- CaBaB4C4 (P4/mbm): DFT-r2SCAN E_form -0.4 eV atom⁻¹
- pyrite-type PtN2: DFT-r2SCAN E_form 0.3 eV atom⁻¹
- ThNi5 (P6/mmm): DFT-r2SCAN E_form -0.4 eV atom⁻¹; vs lab value: formation enthalpy -209 kJ/mol (give or take 0.02, by direct synthesis calorimetry)
- Co4FeGe (C2/m): DFT-r2SCAN E_form 0.0 eV atom⁻¹
- ScBi2LaO6 (P1): r2SCAN+rVV10 E_form -2.6 eV atom⁻¹
- Mg2BiSe3F (P4/mmm): r2SCAN+rVV10 E_form -1.4 eV atom⁻¹
- Sc2BiSe5 (C2/m): r2SCAN+rVV10 E_form -1.3 eV atom⁻¹
- Cu2ZnMnAs2O8 (P1): r2SCAN+U E_form -1.4 eV atom⁻¹
- GaHg5P2O (P21/c): r2SCAN+rVV10 E_form -0.4 eV atom⁻¹
- TaYTl2O7 (Cmmm), spin polarization neglected: DFT-r2SCAN E_form -2.2 eV atom⁻¹
- Hf2CdO5 (Cc): DFT-r2SCAN E_form -3.1 eV atom⁻¹
- Ge3MoSe6 (P-1): r2SCAN+rVV10 E_form -0.4 eV atom⁻¹